First-principles data

Compound, Space group, Case, measured, Theory, Theoretical band gap Eg [eV]
CsYIn2BrCl5, P1, -, -, hybrid DFT (HSE06), 4.39
rhombohedral Al7P3As2Sb2, #160, on the lattice of Ga7P3As2Sb2, -, hybrid DFT (HSE06), 0.76
Cs2MnF5, P4/mmm, -, -, PBEsol+U, 2.45
MgHgTe2, P-4m2, +1% biaxial strain in the (001) plane, -, hybrid DFT (HSE06), 1.35
YZrAl6, P-6m2, -, -, DFT (r2SCAN), 0.00
tetragonal MgCdAt4, #88, -, -, HSEsol, 2.40
tetragonal LaGe2TaO8, #119, -, -, vdW-DF-cx, 2.77
CaTlInBr3Cl, Cm, -, -, hybrid DFT (HSE06), 3.78
trigonal B3As2Sb, #156, -, -, DFT-PBEsol, 0.63
orthorhombic YTaO4 (yttrium tantalate), #36, on the lattice of LaTaO4, "YTaO4 (P2/c): optical gap = 5.1 eV (at an unstated temperature, from absorption and luminescence, on a powder)", DFT-PBEsol, 3.48
InP (indium(III) phosphide), -, +1% biaxial strain in the (110) plane, "unstrained InP (zincblende, F-43m): band gap = 1.34 eV (300 K, direct)", r2SCAN0, 2.29
cubic MgTl2ZnF6, #225, -, -, AM05+U, 4.06
BaP2B2O7, R-3m, -, -, hybrid DFT (HSE06), 5.43
TaB3, C2/m, -, -, DFT (r2SCAN), 0.00
monoclinic MgZn4Se4Te, #8, -, -, r2SCAN+D3(BJ)-ATM, 1.78
orthorhombic Hf2NbN, #65, -, -, hybrid DFT (HSE06), 0.00